{"compound": "Ti3Ga4", "space_group": "I4/mmm", "method": "PET-MAD, harmonic (on a structure that the potential relaxed and DFT didn't)", "frequency of the softest zone-centre optic mode with a machine-learning interatomic potential (negative when imaginary) [cm^-1]": 65, "highest Γ-point phonon frequency without LO-TO splitting (machine-learning potential) [cm^-1]": 336, "lowest vibrational wavenumber among modes that double the unit cell (machine-learned force field, negative when imaginary) [cm^-1]": 57, "largest imaginary phonon frequency from a machine-learning potential (given as negative, 0 if none) [cm^-1]": 0, "upper limit of the phonon spectrum predicted by an ML potential [cm^-1]": 336, "MLIP-predicted mean phonon wavenumber [cm^-1]": 180}
{"compound": "CsPdPtSe3", "space_group": "C2/m", "method": "HSE06", "theoretical direct band gap [eV]": 1.82}
{"compound": "CrVO3", "space_group": "R3c", "system": "start: HSE06", "method": "spin-polarised G₀W₀@HSE06", "height of the lowest empty d state above the conduction band bottom from one-shot GW on top of HSE06 [eV]": 0.00}
{"compound": "Ca2MnSbO6", "space_group": "P2_1/c", "method": "r²SCAN", "ρ [g/cm3]": 5.00, "ΔE vs. competing phases [meV per atom]": 6, "cohesive energy of the solid [eV per atom]": 5.19}
{"compound": "TlCaBr3", "space_group": "R3c", "method": "r2SCAN+rVV10", "heat of formation [eV per atom]": -1.8}
{"compound": "CrMnPt2", "space_group": "P4/mmm", "method": "r²SCAN", "G-modulus [GPa]": 112, "Young's modulus E [GPa]": 280}
{"compound": "Ho2(BF4)3F3", "space_group": "R3c", "method": "r2SCAN, harmonic", "r2SCAN frequency of the lowest optical mode at Γ (negative values denote imaginary frequencies) [cm^-1]": -9, "largest vibrational wavenumber at the Brillouin-zone centre (r2SCAN, LO shift omitted) [cm^-1]": 1189, "lowest cell-doubling phonon frequency (r2SCAN, negative if imaginary) [cm^-1]": -24, "largest imaginary phonon frequency (r2SCAN, given as negative, 0 if none) [cm^-1]": -24, "maximum phonon frequency (r2SCAN) [cm^-1]": 1211}
{"compound": "ReP2O7", "space_group": "R-3", "method": "r²SCAN", "theoretical band gap E_g [eV]": 2.1}
{"compound": "Hf2O3Se", "space_group": "P21", "method": "r2SCAN+rVV10", "heat of formation [eV per atom]": -3.1}
{"compound": "FrCs3Cl4", "space_group": "Im-3m", "method": "r2SCAN+rVV10", "heat of formation [eV per atom]": -2.3}
{"compound": "BaCu2S2", "space_group": "Pnma", "method": "HSEsol", "net spin moment [μB per atom]": 0.0}
{"compound": "Cu2MoSe4", "space_group": "P-42c", "method": "a Pourbaix diagram (r2SCAN+rVV10, with tabulated energies of ions and oxides)", "max. dissolved or volatilized atom fraction (O and H not counted, pH 1, E = −0.7 to 0.7 V) [%]": 100, "volume ratio of oxygen-containing solid products to the parent phase at its least stable potential between −0.7 and 0.7 V at pH 1": 0.0, "maximum Pourbaix decomposition energy at pH 1 from −0.7 to 0.7 V [eV per atom]": 0.54}
{"compound": "CaNi12", "space_group": "I4/mmm", "method": "r²SCAN", "V/N [Å^3/atom]": 12}
{"compound": "Zr2P", "space_group": "I4/mcm", "method": "r²SCAN", "net spin moment [μB per atom]": 0.0}
{"compound": "Pb4S3I2", "space_group": "R-3m", "measured": "Pb4S3I2 (orthorhombic, Pnma): density 7.564 g/cm³ (calculated from X-ray cell; high-pressure phase, quenched)", "method": "vdW-DF-cx", "ρ [g/cm3]": 7.11}
{"compound": "C4H2O4", "space_group": "P2_1/m", "method": "r2SCAN+rVV10", "net spin moment [μB per atom]": 0.0}
{"compound": "KBaSb", "space_group": "P6_3/mmc", "method": "HSE06's gap, shifted by Allen-Heine-Cardona theory (PBEsol) and a learned potential's expansion (of a structure that only it relaxed)", "theoretical bandgap energy E_g at 300 K [eV]": 0.83}
{"compound": "yttrium oxyiodide", "space_group": "P4/nmm", "method": "DD-RSH-CAM with spin-orbit coupling", "theoretical DD-RSH-CAM direct–fundamental gap difference E_g,dir − E_g [eV]": 0.15}
{"compound": "LaCoAs2", "space_group": "P4/nmm", "system": "spin-paired calculation", "method": "r²SCAN", "heat of formation [eV per atom]": -0.9}
{"compound": "KBrO3", "space_group": "R3m", "measured": "formation enthalpy -86 kcal/mol (single crystal, 298 K)", "method": "r²SCAN", "heat of formation [eV per atom]": -0.6}
{"compound": "ScRh2Al", "space_group": "Fm-3m", "method": "r²SCAN", "net spin moment [μB per atom]": 0.0}
{"compound": "perovskite EuPdH3", "method": "GGA-PBE", "heat of formation [eV per atom]": -0.5}
{"compound": "Sr2FeO3Cl", "space_group": "P4/nmm", "method": "r2SCAN+U", "ρ [g/cm3]": 4.70, "ΔE vs. competing phases [meV per atom]": -28}
{"compound": "ordered Zr1.5Ti0.5Rh", "space_group": "Fmm2", "method": "r²SCAN", "V/N [Å^3/atom]": 19}
{"compound": "La6Ni6P17", "space_group": "I-43m", "method": "r²SCAN", "V/N [Å^3/atom]": 18}
{"compound": "ZrV2Be2B2", "space_group": "Cmmm", "method": "r²SCAN", "compression modulus [GPa]": 172}
{"compound": "TlFeO(OH)3", "space_group": "P1", "method": "r2SCAN+U+rVV10", "V/N [Å^3/atom]": 11}
{"compound": "Rb2CaCl4", "space_group": "I4/mmm", "method": "r2SCAN+rVV10", "heat of formation [eV per atom]": -2.5}
{"compound": "CrTiSiO5", "space_group": "C2/c", "method": "r2SCAN+U", "heat of formation [eV per atom]": -2.9}
{"compound": "Li2TaNbSe4", "space_group": "P-6m2", "method": "r2SCAN+rVV10", "net spin moment [μB per atom]": 0.0}
{"compound": "InCrO3", "space_group": "R3c", "measured": "InCrO3 (Pnma): ordered moment 2.5 μB (for Cr, 1.5 K, neutron powder diffraction)", "method": "r2SCAN+U+rVV10", "remark": "the magnetic order is undecided", "maximum on-site magnetic moment [μB]": 2.45, "magnetic polarization J [T]": 0.64, "min(E_non-FM) − E_FM [meV per magnetic atom]": 0.0}
{"compound": "TiPdAl", "space_group": "Cmcm", "method": "GGA-PBE", "heat of formation [eV per atom]": -0.6}